Simulation summary

Formula, Space group, lab value, Functional, Volume [Å^3/atom]
Sr6Te5Se, C2/m, -, r2SCAN+rVV10, 35.9
CuAl2-type Fe2B, -, volume 9.24 Å³/atom (diffraction), DFT (r2SCAN), 9.2
Sr2As, I4/mmm, -, r2SCAN+rVV10, 32.3
GdMn3V4O12, R-3, -, r2SCAN+U, 10.3
ScTe2, Immm, -, r2SCAN+rVV10, 27.0
VNaRb2F6, R-3m, VNaRb2F6 (Fm-3m): volume 15.18 Å³/atom (diffraction), r2SCAN+U, 15.1
PdNiTe, Pnma, -, DFT (r2SCAN), 16.6
Cs2NaCoF6, C2/m, -, r2SCAN+U, 17.0
NiBF5, C2/c, -, r2SCAN+U, 11.6
CuTbB5O10, Ibam, CuTbB5O10 (Iba2): volume 9.91 Å³/atom (diffraction), DFT (r2SCAN), 9.9
ordered MgTe0.75S0.25, Pmn2_1, -, r2SCAN+rVV10, 30.3
SrSe2O5, P-1, -, DFT (r2SCAN), 16.1
Sr8Mn2FeN8, C2/m, -, DFT (r2SCAN), 18.9
SnCrSbO6, P4_2nm, -, r2SCAN+U, 11.2
Bi2SeS2, Immm, -, r2SCAN+rVV10, 29.5
Co2N, Pnnm, volume 9.52 Å³/atom (diffraction), DFT (r2SCAN), 9.2
K2PdS2, Immm, -, DFT (r2SCAN), 24.2
AlCuTe2, Pm, -, r2SCAN+rVV10, 26.4
Sr3As2O8, R-3m, -, DFT (r2SCAN), 13.9
MgBeSe2, Cm, -, DFT (r2SCAN), 21.4
IrSbP, P2_1/c, -, DFT (r2SCAN), 18.6
BiLuO4, C2/c, -, DFT (r2SCAN), 12.7
Suzuki phase MnNa6Cl8, -, volume 23.59 Å³/atom (diffraction), r2SCAN+U, 23.2
PbFeO4B, Pnma, "volume 12.39 Å³/atom (293 K, diffraction)", r2SCAN+U, 12.7